γ-MnO(OH): theory against experiment

Highest zone-center phonon (calculated without LO-TO splitting). Calculations give 2758 cm⁻¹ with r2SCAN+U. Measurements give 2650 cm⁻¹ (gamma-MnOOH, powder, FTIR).

Bulk modulus. Calculations give 108 GPa with r2SCAN meta-GGA, 109 GPa with r2SCAN+U and 117 GPa with r2SCAN+rVV10. Measurements give 100 GPa (manganite, 300 K, high-pressure powder XRD).

Formation energy. Calculations give -1.695 eV/atom with r2SCAN+U+rVV10, -1.412 eV/atom with DFT (PBE), -1.755 eV/atom with r2SCAN+rVV10, -1.707 eV/atom with r2SCAN meta-GGA, -1.69 eV/atom with r2SCAN+U and -1.456 eV/atom with DFT (PBEsol). In the lab it is -577 kJ/mol, or -1.5 eV/atom (formation enthalpy, monoclinic, 298 K).